Computed values

We ran HSE12 on Ta-site Bi in L12 Rh3Ta (1-in-8 replacement) and found that its density of states within about 0.4 eV of the Fermi energy is 0.328 states/eV per atom.
We ran DFT (r2SCAN) on a (101)-oriented surface of Ca4PSn (P4/mmm, #123) (4.1 Å thick) and found that its γ_surf is 0.5 J m⁻².
We ran PBEsol+U on the neutral N vacancy in Mg3MnN3 (P-3, #147) (42-atom supercell) and found that its net spin magnetisation per cell is 1 μ_B and its maximum local spin moment is 3.171 μ_B.
We ran DFT (PBEsol) on a (001)-oriented surface of Mg3SSe2 (Immm, #71) (11.4 Å thick) and found that its γ_surf is 0.8 J m⁻².
We ran DFT (PBEsol) on the neutral Zr vacancy in Co2Hf2In5Zr2 (P2/m, #10) (pure-element reservoirs, 33-atom supercell) and found that its defect formation enthalpy ΔH_f is 2.6 eV.
When CuS3SeSn2 (R-3m, #166) is calculated with DFT (r2SCAN), the lattice parameter a is 7.588 Å and the lattice parameter c is 18.62 Å.
When neutral H in an interstitial position in Ni2Y3Zn (P4/mmm, #123) (24-atom supercell) is calculated with DFT (LDA), the density of states within about 0.4 eV of the Fermi energy is 0.693 states/eV per atom.
When a neutral Pd-on-Hf antisite in Hf2MgPd9 (P4/mmm, #123) (24-atom supercell) is calculated with HISS, the density of states within about 0.4 eV of the Fermi energy is 0.362 states/eV per atom.
When a (110)-oriented surface of CrFeSiV (F-43m, #216) (8.0 Å thick) is calculated with PBEsol+DMFT, the largest lasting magnetic moment of any d shell in the paramagnetic regime is 2.690 μ_B and the largest unscreened (instantaneous) d-shell local moment is 3.156 μ_B.
When a (100)-oriented surface of MgNd2Ni2 (P4/mbm, #127) (3.7 Å thick) is calculated with DFT (r2SCAN), the density of states within about 0.2 eV of the Fermi energy is 1.317 states/eV per atom and the spin polarisation of the electronic states near the Fermi level is 52.73 %.
We ran DFT (r2SCAN) on Hf-site Ti in Al2HfPt4Sc (P-6m2, #187) (1-in-4 replacement) and found that its substitutional energy is 0.8 eV.
We ran DFT (LDA) on a (100)-oriented surface of BeHgS3Zn (Imm2, #44) (7.4 Å thick) and found that its IP is 5.7 eV.
We ran DFT (PBEsol) on Ga2InLa3Rh2 (Amm2, #38) and found that its longitudinal wave velocity of the polycrystalline aggregate is 3.557 km/s, its S-wave velocity of the polycrystalline material is 1.609 km/s and its Debye temperature Θ_D from the average sound velocity is 189.1 K.
When a two-dimensional (2D) nanosheet of Al6SeTe5 is calculated with DFT (PBEsol) (remark: doubtful), the E_vac − E_CBM is 3.3 eV.
We ran rev-vdW-DF2 on Bi substituting for Mo (site 2 of 2) in ZrMo3S8 (P-6m2) (1 in 9) and found that its density of states within about 0.4 eV of the Fermi energy is 0.245 states/eV per atom.
When thortveitite-type O7V2Zn2 is calculated with DFT (PBEsol), the average volume per atom is 12 Å³/atom. When it is measured, the volume is 12.71 Å³/atom (diffraction).
When Hf substituting for Ta in TiTa2 (I4/mmm) (1 in 18) is calculated with PET-OMat-S (machine-learned potential), the substitutional energy is 0.2 eV.
When a (001)-oriented surface of Ir2Rh (Immm, #71) (4.0 Å thick) is calculated with hybrid DFT (HSE06), the work function is 4.6 eV.
We ran SOGGA on AlPRu2 (Cmcm, #63) and found that its density of states within about 0.2 eV of the Fermi energy is 0.358 states/eV per atom.
We ran rVV10 on a two-dimensional (2D) nanosheet of ordered WS1.4Se0.6 (Cm, #8) (1 layer thick) and found that its CBM effective mass is 0.33 m_0.
When TaPdCu4 (F-43m) is calculated with r2SCAN+D3(BJ) (remark: doubtful: the average over energy may be far from the value at the Fermi level itself, and can even change the other way), the density of states within about 0.4 eV of the Fermi energy is 0.444 states/eV per atom.
We ran r2SCAN+D3(BJ)-ATM on B-site C in BRu2Si2Y2 (C2/m, #12) (1-in-4 replacement) and found that its density of states within about 0.4 eV of the Fermi energy is 0.389 states/eV per atom.
We ran DFT (r2SCAN) on Sn-site Ga (next to 6 Nb and 6 Sn) in CNbSnTi (P-6m2, #187) (1-in-8 replacement) and found that its substitutional energy is -0.7 eV.
We ran HSE12s on Cr-site Ni (site 3 of 4) in Cr3Se5Tl (P-1, #2) (1-in-12 replacement) and found that its density of states within about 0.4 eV of the Fermi energy is 0.142 states/eV per atom, its spin polarisation of the electronic states near the Fermi level is 70.00 %, its net spin magnetisation per cell is 34 μ_B and its maximum local spin moment is 3.243 μ_B.
When Cu-site Fe in Cu2LiSi (Fm-3m, #225) (1-in-16 replacement) is calculated with DFT (r2SCAN), the substitutional energy is 0.3 eV.
We ran HISS on Ti3TaC (C2/m) and found that its density of states within about 0.4 eV of the Fermi energy is 0.607 states/eV per atom.
When a (10-10)-oriented surface of Ag7Cu2 (P-3m1, #164) (9.8 Å thick) is calculated with DFT (r2SCAN), the calculated electronic band gap is 0.0 eV.
When MgO3Zn2 (Cc, #9) is calculated with DFT (PBEsol), the formation enthalpy is -1.9 eV per atom.
We ran r2SCAN+rVV10 on NiO6PbSr3 (R-3c, #167) and found that its maximum local spin moment is 1.628 μ_B.
We ran hybrid DFT (HSE06) on Cs2MoO2S2 (C2/c) and found that its lattice parameter a is 12.34 Å, its b is 7.705 Å, its lattice parameter c is 10.68 Å, its density ρ is 3.573 g cm⁻³, its average nearest-neighbor distance ⟨d_NN⟩ is 2.268 Å and its lattice parameter β (conventional cell) is 123.0 °.
We ran r2SCAN+D4 on the neutral At vacancy (site 3 of 3) in At6LaLi3 (C2, #5) (30-atom supercell) and found that its net spin magnetisation per cell is 1 μ_B and its maximum local spin moment is 0.314 μ_B.
When a (11-20)-oriented surface of CdHg3Se2Te2 (R3m, #160) (4.5 Å thick) is calculated with DFT (LDA), the calculated minimum vertical band gap is 1.461 eV.